DFT (PBEsol) gives Be [P6_3/mmc, hexagonal] ((10-10) biaxial strain, ε = -0.75%) a density of states within about 0.2 eV of the Fermi level of 0.060 states/eV per atom, a Drude plasma energy (mean over directions) of 5.751 eV, a resistivity times mean free path, ρλ (mean over directions) of 18.89 10⁻¹⁶ Ω m², an energy relative to the unstrained cell of 0.978 meV/atom and a mean in-plane stress, positive in tension of -2.677 GPa. DFT (PBEsol) predicts that ordered Sn0.5Ge0.5 [P6_3mc, hexagonal] has a density of states within about 0.2 eV of the Fermi level of 0.043 states/eV per atom. DFT (PBE) predicts that Mo3NbN4 [P4/mmm, tetragonal] has a density of states within about 0.2 eV of the Fermi level of 0.688 states/eV per atom. DFT (PBEsol) gives ZrTe [P-6m2, hexagonal] (remark: doubtful) a density of states within about 0.2 eV of the Fermi level of 0.147 states/eV per atom. r2SCAN meta-GGA gives SrSn2Sb2 [P-3m1, trigonal] (with the lattice vectors of SrZn2Sb2) a density of states within about 0.2 eV of the Fermi level of 0.336 states/eV per atom. rev-vdW-DF2 gives bcc Li ((001) biaxial strain, ε = +1.6%) a density of states within about 0.2 eV of the Fermi level of 0.482 states/eV per atom, a mean Fermi velocity of 8.312 10⁵ m/s, a Drude plasma energy (mean over directions) of 6.713 eV, a Drude plasma energy (in the basal plane) of 6.684 eV, a Drude plasma energy (along c) of 6.771 eV and a resistivity times mean free path, ρλ (mean over directions) of 9.389 10⁻¹⁶ Ω m². Measurements on unstrained Li (Im-3m) find a plasma energy of 6.4 eV (Drude fit to optical data) and a plasma energy of 6.4 eV (by fitting optical data). DFT-LDA gives WCo2Ag [P4/mmm, tetragonal] (with the lattice vectors of TaCo2Ag) a density of states within about 0.2 eV of the Fermi level of 1.328 states/eV per atom, a mean Fermi velocity of 2.157 10⁵ m/s and a largest spin moment on one atom of 0.000 μB. AM05 gives rock-salt YSe [Fm-3m] a density of states within about 0.2 eV of the Fermi level of 0.488 states/eV per atom and a mean Fermi velocity of 8.628 10⁵ m/s. DFT (PBEsol) predicts that Cr3Si-type V3Au has a density of states within about 0.2 eV of the Fermi level of 1.747 states/eV per atom, a shear modulus (Hill average) of 76.11 GPa, a Young's modulus (Hill average) of 203.9 GPa, an elastic constant C11 of 378.8 GPa, an elastic constant C12 of 127.6 GPa and an elastic constant C44 of 53.76 GPa. SCAN predicts that WTiC2 [P-4m2, tetragonal] (with the lattice vectors of WSiC2) has a density of states within about 0.2 eV of the Fermi level of 0.366 states/eV per atom and a mean Fermi velocity of 5.701 10⁵ m/s. DFT (PBE) gives HfNbN2 [P-6m2, hexagonal] a density of states within about 0.2 eV of the Fermi level of 0.339 states/eV per atom and a mean Fermi velocity of 4.647 10⁵ m/s. DFT-LDA predicts that TiW2 [P-3m1] has a density of states within about 0.2 eV of the Fermi level of 1.035 states/eV per atom and a mean Fermi velocity of 3.857 10⁵ m/s. RPBE predicts that Mo [Im-3m, cubic] (shear strain of +3% between the [110] and [001] directions) has a density of states within about 0.2 eV of the Fermi level of 0.629 states/eV per atom, a mean Fermi velocity of 7.783 10⁵ m/s, a Drude plasma energy (mean over directions) of 8.454 eV, a resistivity times mean free path, ρλ (mean over directions) of 6.119 10⁻¹⁶ Ω m², an energy relative to the unstrained cell of 4.940 meV/atom and a shear stress of 3.022 GPa. In experiments on Mo (Im-3m), the product of resistivity and mean free path is 6.2 10⁻¹⁶ Ω m² (film, 295 K, by Fuchs' model, Fuchs-Sondheimer fit of resistivity against thickness). In experiments on unstrained Mo (Im-3m), the plasma energy is 7.46 eV (by Drude fit to optical constants). DFT (PBEsol) predicts that ScPd2Ga [Fm-3m, cubic] has a density of states within about 0.2 eV of the Fermi level of 0.486 states/eV per atom and a mean Fermi velocity of 6.217 10⁵ m/s. r²SCAN+SOC gives ThCr2Si2-type LaPd2As2 a density of states within about 0.2 eV of the Fermi level of 0.305 states/eV per atom. DFT (PBEsol) gives TaP [P-6m2, hexagonal] a density of states within about 0.2 eV of the Fermi level of 0.145 states/eV per atom, a Drude plasma energy (mean over directions) of 2.130 eV, a Drude plasma energy (in the basal plane) of 1.906 eV, a Drude plasma energy (along c) of 2.520 eV, a resistivity times mean free path, ρλ (mean over directions) of 50.96 10⁻¹⁶ Ω m² and a resistivity times mean free path, ρλ (in the basal plane) of 59.47 10⁻¹⁶ Ω m².